With r2SCAN, we obtain for PbZn₃Te₂Se₂ (Cmm2) a formation enthalpy of -0.55 eV/atom.

Calculations on Ba₃BrCl₅ (Amm2) with r2SCAN yield a volume per atom of 30.6 Å³/atom.

Calculations on Pt3Sb (P63/mmc) with MS-B86bl yield a formation enthalpy of -0.12 eV/atom.

Calculations on ordered Hg₀.₂₅Zn₀.₇₅S₀.₂₅Se₀.₇₅ (P3m1) with PBEsol yield a min. optical phonon freq. at Γ (imag. as negative) of 23.79 cm-1.

With HSE12, we obtain for BaAg2S2 (P-3m1) a volume per atom of 24.2 Å³/atom. When BaAg2S2 (P-3m1) is measured, the volume is 23.97 Å³/atom (diffraction).

With HSE06, we obtain for CuAg3Br4 (P-43m) a theoretical density of 5.044 g/cc, a mean distance to the closest neighbouring atom of 2.581 Å, a lattice parameter along the a axis of 6.151 Å, an average bond length from Cu to its 4 closest atoms of 2.494 Å and an average bond length from Ag to its 4 closest atoms of 2.724 Å.

With PET-OMat-S (machine-learned potential), we obtain for Ti₆IrBi (Pm3̄) ((001) plane strained biaxially by +0.5%) a min. optical phonon freq. at Γ (imag. as negative) of 96.09 cm-1.

Calculations on La₂BiO₂ (I4/mmm) ((001) plane strained biaxially by +1.6%) with PBEsol yield a volume per atom of 23.3 Å³/atom.

With MS-PBEl, we obtain for ordered Hf₁.₅Zr₀.₅NbN₃ (P6̄m2) an average DOS within approximately ±0.4 eV of the Fermi level of 0.329 states/eV per atom.

Calculations on ordered Cd₀.₂Zn₀.₈O (R3m) ((0001) plane strained biaxially by +3%) with DD-r²SCANH yield a calculated smallest direct gap of 2.253 eV.

With SG4, we obtain for Ba₅CaSr₃Mg₃ (Cmm2) a formation enthalpy of -0.02 eV/atom.

Calculations on NbRhGe (F-43m) with PBEsol yield a volume per atom of 17.2 Å³/atom.